vdW-DF2 gives monoclinic NiSO4·H2O (space group C2/c) (remark: in its own antiferromagnetic order) a magnetization M of 0.00 μB per atom.
Measurements on Fe2B (I4/mcm) find a volume of 9.24 Å³/atom (diffraction). rVV10 predicts that tetragonal Fe2B has an atomic volume of 9.0 Å³/atom.
optB88-vdW gives Pd2In3 (space group P-3m1) an atomic volume of 20.6 Å³/atom.
When Tl6SeI4 (P4/mnc) is measured, the band gap is 1.86 eV (tetragonal, direct). hybrid DFT (HSE06) gives Tl6SeI4 (space group P4/mnc) a calculated smallest direct gap of 2.28 eV.
r2SCAN+rVV10 gives Heusler Ni2HfAl (space group Fm-3m) an E_coh of 5.70 eV per atom.
Experiment gives VInO4 (Cmcm) a = 5.758, b = 8.53, c = 6.587 Å (powder X-ray diffraction, on the paper's own axes). revPBE+D3 gives orthorhombic VInO4 (space group Cmcm) a cell parameter a of 5.804 Å, a lattice constant b of 8.505 Å and a c-axis lattice parameter of 6.664 Å.
HSEsol predicts that hexagonal Os2La (space group P6_3/mmc) has a formation energy from the elements of 0.02 eV per atom.
Measurements on CrCl3 (hexagonal) find an ordered moment of 2.7 μB (for Cr, neutron diffraction). rVV10 gives monoclinic CrCl3 (space group C2/m) a spin magnetic moment μS on the chromium atom of 2.58 μ_B.